Simulation summary

- Y2AsPO8 in I-4m2: GGA-PBEsol polycrystalline P-wave velocity 6.962 km s⁻¹, transverse wave speed cT in a polycrystalline solid 3.618 km s⁻¹, Debye temperature from elastic constants 519.4 K
- ZnGeN2 in R-3m, -3.6% biaxial strain in the (0001) plane, other dimensions held: PBEsol+D3 computed band gap Eg 1.19 eV; vs experimental value: unstrained ZnGeN2 (Pna21): band gap 3.2 eV (powder, diffuse reflectance at room temperature)
- Ti in P6/mmm: GGA-PBEsol bulk elastic modulus 120 GPa; vs experimental value: bulk modulus 111 GPa (polycrystal, resonant ultrasound)
- hcp Zn in P6_3/mmc: MACE-MPA-0 (machine-learned potential) Voigt–Reuss–Hill shear modulus 22.25 GPa, Young's modulus (Voigt–Reuss–Hill average) 58.82 GPa, elastic constant C11 130.0 GPa, elastic constant C12 55.46 GPa, elastic constant C13 44.14 GPa, elastic constant C33 44.21 GPa; vs experimental value: shear modulus 41.9 GPa (hcp, polycrystal, 293 K), Young's modulus 104.5 GPa (298 K, commercially pure), C11 161 GPa (hcp), C12 34.2 GPa (single crystal, 298 K, adiabatic), C13 50.1 GPa (hcp, single crystal, 298 K), C33 61 GPa (single crystal, 298 K, adiabatic)